Computed values

formula	symmetry	case	theory	theoretical VBM–CBM gap [eV]	expt.
Bi₃TaO₇	C222₁	-	DD-RSH-CAM with spin-orbit coupling	3.52	-
Pb₈Ge₇RuF₄₈	P1̄	-	PBE0	3.43	-
Ag₂SnTe₂S	Cc	-	HSE06	0.31	-
pyrochlore La₂Hf₂O₇	Fd3̄m	-	DD-RSH-CAM with spin-orbit coupling	7.12	La2Hf2O7 (Fd-3m): band gap = 5.6 eV (film, photoconductivity)
BaPb₃Te₄	R3̄m	-	HSE06	1.55	-
Li₂Ba₄Cd₃P₆	Cmcm	-	HSE06	1.09	-
K₂Sn(SeO₄)₂	R3̄m	-	r2SCAN	3.53	-
CaZn₂In	Pmma	-	r2SCAN	0.00	-
ordered In₀.₈₇₅Al₀.₁₂₅Sb	F4̄3m	-	HSE06+D3	0.85	-
Cu8TlAl27As18Se18	Pm	no spin	r²SCANh	1.69	-
SrSb2	P21/m	-	r²SCAN+rVV10	0.00	-
Sr₂Zn₂As₃	C2/m	-	G0W0 with spin-orbit coupling	0.80	-
nordenskiöldine (CaSn(BO₃)₂)	-	start: r²SCAN	GW (G0W0@r²SCAN)	7.03	-
Ag7AuTa4Nb4O24	I4mm	-	HSE06	2.81	-
Cu₁₆Mg₇MnSn₈Te₃₂	I4̄2m	-	HSE06	0.86	-
ordered Zr₀.₀₆₂₅Ti₀.₉₃₇₅O₂	P4̄m2	-	r²SCANh	3.43	-
Zn₂Sn₂As₃N	C2	-	HSEsol	0.32	-
NaInO2	R-3m	-	r²SCAN+rVV10	2.72	band gap = 3.9 eV (rhombohedral delafossite, powder, diffuse reflectance spectroscopy)
defect chalcopyrite CdAl₂S₄	-	-	HSE06	3.94	band gap = 4.2 eV (tetragonal, approximate)
Ag₂SiTe₂Se	Cmc2₁	-	HSE06	1.11	-
Cu₂InBSe₄	I4̄	-	DD-r²SCANH with spin-orbit coupling	1.58	-
Bi7InTi16O44	P1	-	r²SCANh	3.38	-
ordered Mg₀.₈Zn₀.₂O	C2/m	-	DD-r²SCANH with spin-orbit coupling	7.20	-
Sr₆Ru₃O₁₄	P3	-	HSE06	0.74	-
Pb27Ti2RuO33	P1	-	HSE06	2.04	-
HfAs₂	Pnma	-	r2SCAN	0.00	-
ScMgCo₄B₄	P4/mmm	-	r2SCAN	0.00	-
Sc₂Fe₂C₃	C2/m	-	r2SCAN	0.00	-
RbMnGaF₆	P312	-	HSE06	5.03	-
SbTe	P-3m1	-	r²SCAN+rVV10	0.00	-
Rb₂HfSe₃	C2/c	-	r²SCAN+rVV10	1.89	-
Cu₂HgIn₂S₅	Cm	-	HSE06	0.75	-